Calculated properties

| crystal | space group | system | measured | theory | remark | average volume per atom [Å³/atom] |
|---|---|---|---|---|---|---|
| Mg4Se3Te | Cm | - | - | r2SCAN | - | 28.0 |
| LaPd2Au2Ag | Imm2, No. 44 | - | - | PBEsol | - | 18.8 |
| Na2LiInBr2Cl4 | P1, No. 1 | -0.8% uniaxial strain along [100] | - | r2SCAN | - | 26.5 |
| Pd4CuIn3 | P4/mmm, No. 123 | - | - | r2SCAN+SOC | - | 16.3 |
| ZrAgAl2 | P4/mmm | - | - | EAM (force field) | - | 18.4 |
| chalcopyrite ZnSiN2 | - | at 2.5 GPa | - | LDA | - | 9.8 |
| ZrSe | P63mc | - | - | LDA | - | 22.6 |
| Cs3RbN6Br2 | P4, No. 75 | - | - | r2SCAN | - | 27.0 |
| ordered K1.25Li0.75O | P-43m, No. 215 | - | - | HSE06 | - | 17.9 |
| Mg2ScSn | P4/mmm, No. 123 | at 6 GPa | - | PET-OMAD-S (machine-learned potential) | - | 19.3 |
| InSn | P4/mmm, No. 123 | -2% uniaxial strain along [100] | - | PBEsol | doubtful: the k-mesh, or the interpolation on it, may be too coarse | 25.9 |
| monoclinic HfO2 | P21/c, No. 14 | at 2 GPa | HfO2 (P21/c) at ambient pressure: volume 11.53 Å³/atom (diffraction) | LDA | - | 11.0 |
| W2P3 | P-6m2 | - | - | mBEEF | - | 15.3 |
| Mg2SnO4 | Imma | - | - | PBEsol | - | 11.5 |
| HfTaNbC2 | C2, No. 5 | - | - | PET-OMAD-S (machine-learned potential) | - | 13.5 |
| ordered Ga0.75Al0.25P | R3m, No. 160 | -1.6% uniaxial strain along [0001] | - | PET-MAD-S 1.6 (machine-learned potential) | - | 20.1 |
| Ta3Co | P4/mmm, No. 123 | - | - | PET-OMat-S (machine-learned potential) | - | 16.3 |
| ZrNb3N4 | I4/mmm, No. 139 | - | - | r2SCAN | - | 11.0 |
| Sc2AlGaN4 | R3m, No. 160 | - | - | PET-OMat-S (machine-learned potential) | - | 10.3 |
| Li4BaP2 | R-3m | - | - | r2SCAN | - | 19.1 |
| MgAg2SnTe4 | I-4 | +2.4% uniaxial strain along [100] | - | HSE06 | - | 33.9 |
| Co | Pm-3n | - | Co (Fm-3m): volume 11.17 Å³/atom (diffraction) | r2SCAN | - | 10.9 |
| C5H3ClN2O2 | P1, No. 1 | at 2 GPa | C5H3ClN2O2 (P1) at ambient pressure: volume 11.50 Å³/atom (100 K, diffraction) | SevenNet-0+D3(BJ) (machine-learned potential) | - | 10.0 |
| TaFeIr2 | I-4m2, No. 119 | - | - | PET-OMat-S (machine-learned potential) | not the ground state | 14.5 |